At the GGA-PBEsol level, CdHg₄S₂Se₃ (R3m, #160) shows a c44 of 12.83 GPa, a Poisson's ratio νH in the Hill approximation of 0.376, a longitudinal acoustic velocity (polycrystalline average) of 3.169 km s⁻¹, an aggregate shear-wave velocity VS of 1.414 km s⁻¹ and a θD from elastic constants of 157.8 K.
At the PET-OMat-S (machine-learned potential) level, Hf4GeC2S (P-6m2) shows a c44 of 121.8 GPa, a Poisson's ratio νH in the Hill approximation of 0.230, a longitudinal acoustic velocity (polycrystalline average) of 5.106 km s⁻¹, an aggregate shear-wave velocity VS of 3.025 km s⁻¹ and a θD from elastic constants of 400.1 K.
According to GGA-PBEsol, Ba₂CoZnO₂Se₂ (P3m1, #156) (remark: not the ground state) has a c44 of 29.32 GPa, a largest atomic spin magnetic moment of 2.155 μ_B, a Poisson's ratio νH in the Hill approximation of 0.306, a longitudinal acoustic velocity (polycrystalline average) of 4.081 km s⁻¹, an aggregate shear-wave velocity VS of 2.159 km s⁻¹ and a θD from elastic constants of 257.4 K.
At the HSE06 hybrid DFT level, ScAgNiSn (F-43m) shows a c44 of 60.63 GPa and a Poisson's ratio νH in the Hill approximation of 0.373.
According to PET-OMat-S (machine-learned potential), TiNbSi (P4/nmm, #129) (remark: doubtful: the cell is unstable against strain in DFT) has a c44 of 58.45 GPa and a Poisson's ratio νH in the Hill approximation of 0.391.
According to PET-OMat-S (machine-learned potential), Pt₂Cu₂Al (I4/mmm, #139) has a c44 of 89.46 GPa, a Poisson's ratio νH in the Hill approximation of 0.341, a longitudinal acoustic velocity (polycrystalline average) of 4.388 km s⁻¹, an aggregate shear-wave velocity VS of 2.153 km s⁻¹ and a θD from elastic constants of 300.8 K.
At the HSE06 hybrid DFT level, Au₂Cu₃ (I4/mmm, #139) (remark: doubtful: the cell is unstable against strain in DFT) shows a c44 of 70.92 GPa and a Poisson's ratio νH in the Hill approximation of 0.413.
According to PET-OMAD-S+D3(BJ) (machine-learned potential), ZnIn2SnN4 (I-4) has a c44 of 81.68 GPa, a Poisson's ratio νH in the Hill approximation of 0.328, a longitudinal acoustic velocity (polycrystalline average) of 5.619 km s⁻¹, an aggregate shear-wave velocity VS of 2.844 km s⁻¹ and a θD from elastic constants of 392.2 K.
At the PET-OMAD-S (machine-learned potential) level, carbon dioxide (P4₃2₁2, #96) shows a c44 of 198.0 GPa, a Poisson's ratio νH in the Hill approximation of 0.108, a longitudinal acoustic velocity (polycrystalline average) of 9.947 km s⁻¹, an aggregate shear-wave velocity VS of 6.592 km s⁻¹ and a θD from elastic constants of 1096 K. When CO2 (Pa-3) is measured, the Poisson's ratio is 0.26 (80 K), the longitudinal speed of sound is 2.9 km/s (80 K, sound velocity measurement by Yamashita and Kato), the transverse speed of sound is 1.65 km/s (80 K, sound velocity measurement by Yamashita and Kato) and the Debye temperature is 151.8 K (calorimetric, low-temperature limit).
At the r2SCAN meta-GGA level, Y₂ZnFe₃ (R-3m, #166) (remark: doubtful) shows a c44 of 29.94 GPa, a Poisson's ratio νH in the Hill approximation of 0.365, a longitudinal acoustic velocity (polycrystalline average) of 4.076 km s⁻¹, an aggregate shear-wave velocity VS of 1.879 km s⁻¹ and a θD from elastic constants of 243.5 K.
According to PET-OMat-S (machine-learned potential), TiNbGeC (P-3m1) has a c44 of 135.9 GPa, a Poisson's ratio νH in the Hill approximation of 0.254, a longitudinal acoustic velocity (polycrystalline average) of 6.706 km s⁻¹, an aggregate shear-wave velocity VS of 3.849 km s⁻¹ and a θD from elastic constants of 528.0 K.
According to PET-OMat-S (machine-learned potential), BaPdSb (P-6m2, #187) has a c44 of 18.46 GPa, a Poisson's ratio νH in the Hill approximation of 0.342, a longitudinal acoustic velocity (polycrystalline average) of 3.309 km s⁻¹, an aggregate shear-wave velocity VS of 1.621 km s⁻¹ and a θD from elastic constants of 173.2 K.
According to PET-OMat-S (machine-learned potential), Ta₄WRe (P4/mmm, #123) has a c44 of 81.66 GPa, a Poisson's ratio νH in the Hill approximation of 0.337, a longitudinal acoustic velocity (polycrystalline average) of 4.403 km s⁻¹, an aggregate shear-wave velocity VS of 2.185 km s⁻¹ and a θD from elastic constants of 282.6 K.
At the GGA-PBEsol level, In₂Al₂PBi₃ (P-4m2, #115) shows a c44 of 25.61 GPa, a Poisson's ratio νH in the Hill approximation of 0.305, a longitudinal acoustic velocity (polycrystalline average) of 3.410 km s⁻¹, an aggregate shear-wave velocity VS of 1.807 km s⁻¹ and a θD from elastic constants of 190.2 K.
According to MACE-MPA-0 (machine-learned potential), Hf2Ti2N3 (I4/mmm) has a c44 of 125.9 GPa, a Poisson's ratio νH in the Hill approximation of 0.255, a longitudinal acoustic velocity (polycrystalline average) of 6.504 km s⁻¹, an aggregate shear-wave velocity VS of 3.732 km s⁻¹ and a θD from elastic constants of 535.6 K.
At the PET-OMat-S (machine-learned potential) level, Ca₃Li₂Zn₂P₄ (P-3m1, #164) shows a c44 of 39.63 GPa, a Poisson's ratio νH in the Hill approximation of 0.204, a longitudinal acoustic velocity (polycrystalline average) of 6.099 km s⁻¹, an aggregate shear-wave velocity VS of 3.720 km s⁻¹ and a θD from elastic constants of 455.7 K.
According to PET-MAD-S 1.6 (machine-learned potential), Fr₂KSbH₂F₄ (I4/mmm, #139) has a c44 of 10.02 GPa, a Poisson's ratio νH in the Hill approximation of 0.249, a longitudinal acoustic velocity (polycrystalline average) of 3.074 km s⁻¹, an aggregate shear-wave velocity VS of 1.777 km s⁻¹ and a θD from elastic constants of 209.4 K.
At the PET-OMat-S (machine-learned potential) level, LaNbGe (P4/nmm, #129) shows a c44 of 18.83 GPa and a Poisson's ratio νH in the Hill approximation of 0.356.
According to GGA-PBEsol, In₆As₅Sb (P3m1, #156) has a c44 of 20.14 GPa, a Poisson's ratio νH in the Hill approximation of 0.304, an empirical Vickers hardness estimate of 3.582 GPa, a longitudinal acoustic velocity (polycrystalline average) of 3.875 km s⁻¹, an aggregate shear-wave velocity VS of 2.057 km s⁻¹ and a θD from elastic constants of 222.1 K.
At the PET-OMat-S (machine-learned potential) level, ZrPd₈ (I4/mmm, #139) shows a c44 of 80.08 GPa, a highest Γ-point phonon frequency of the simulation cell of 190.2 cm⁻¹, a Poisson's ratio νH in the Hill approximation of 0.346, a longitudinal acoustic velocity (polycrystalline average) of 4.612 km s⁻¹, an aggregate shear-wave velocity VS of 2.236 km s⁻¹ and a θD from elastic constants of 298.2 K.
According to PET-OMat-S+D3(BJ) (machine-learned potential), CdGa4P4Se (R3m) has a c44 of 6.95 GPa and a Poisson's ratio νH in the Hill approximation of 0.366.
According to PET-OMAD-S (machine-learned potential), BaAl2Te4 (I422) has a c44 of 17.37 GPa, a Poisson's ratio νH in the Hill approximation of 0.237, a longitudinal acoustic velocity (polycrystalline average) of 3.010 km s⁻¹, an aggregate shear-wave velocity VS of 1.766 km s⁻¹ and a θD from elastic constants of 179.8 K.
According to PET-OMAD-S (machine-learned potential), CuHf₂Sb₃ (P-4m2, #115) has a c44 of 38.08 GPa, a Poisson's ratio νH in the Hill approximation of 0.309, a longitudinal acoustic velocity (polycrystalline average) of 3.855 km s⁻¹, an aggregate shear-wave velocity VS of 2.026 km s⁻¹ and a θD from elastic constants of 244.1 K.
According to PET-OMat-S (machine-learned potential), Sr₃YAl₈ (P3m1, #156) has a c44 of 39.32 GPa, a Poisson's ratio νH in the Hill approximation of 0.192, a longitudinal acoustic velocity (polycrystalline average) of 5.676 km s⁻¹, an aggregate shear-wave velocity VS of 3.505 km s⁻¹ and a θD from elastic constants of 405.6 K.